Computed values

Ga2Al2As3Bi in Pm (+1% uniaxial strain along [100]) was studied in GFN1-xTB (tight binding), where its atomic volume equals 26.5 Å3/atom.
BZrN$_{2}$Cl in I-4m2, #119 was studied in GGA-PBEsol, where its atomic volume equals 13.5 Å3/atom.
Within GGA-PBE, OsGe in P213 (+1.6% biaxial strain in the (111) plane) is found to have an atomic volume of 15.5 Å3/atom.
Measurements on NaMgAs (P4/nmm) find a volume of 23.18 Å³/atom (diffraction). NaMgAs in P4/nmm, #129 was studied in GGA-PBE, where its atomic volume equals 23.7 Å3/atom.
Si2CGe in Cm (-2.4% uniaxial strain along [100]) was studied in GFN1-xTB (tight binding), where its atomic volume equals 16.3 Å3/atom.
HfZrCN in P2/m, #10 (uniaxial strain ∥ [001]: -0.5%) was studied in optB86b-vdW, where its atomic volume equals 12.2 Å3/atom.
Within GGA-PBEsol, In$_{5}$As$_{2}$Sb$_{3}$ in R3m, #160 (at 0.5 GPa) is found to have an atomic volume of 32.2 Å3/atom.
Within PET-OMat-S (machine-learned potential), RuSi$_{2}$ in Fm-3m, #225 is found to have an atomic volume of 15.3 Å3/atom.
Within GGA-PBE, Al4P2AsSb in Pmm2 (at 3 GPa) is found to have an atomic volume of 22.7 Å3/atom.
LiHgB$_{2}$C$_{2}$ in P-3m1, #164 (at 6 GPa) was studied in r²SCAN+D3(BJ)-ATM, where its atomic volume equals 9.8 Å3/atom.
When CaSnO3 (Pm-3m) is measured, the volume is 10.97 Å³/atom (diffraction). CaSnO3 in Amm2 was studied in MACE-MPA-0+D3(BJ) (machine-learned potential), where its atomic volume equals 13.5 Å3/atom.
In experiments on BaAlBO3F2 (P63/m), the volume is 12.12 Å³/atom (diffraction). BaAlBO3F2 in P-62c was studied in GGA-PBEsol, where its atomic volume equals 11.9 Å3/atom.
In$_{2}$BP$_{2}$As in P3m1, #156 was studied in GGA-PBEsol, where its atomic volume equals 21.4 Å3/atom.
Within GGA-PBEsol, ScCu$_{2}$GaO$_{4}$ in C2/m, #12 is found to have an atomic volume of 11.8 Å3/atom.
α-cadmium indium selenide was studied in r²SCAN, where its atomic volume equals 29.3 Å3/atom.
Pt$_{4}$Na$_{7}$Sb in R3, #146 was studied in WC, where its atomic volume equals 24.6 Å3/atom.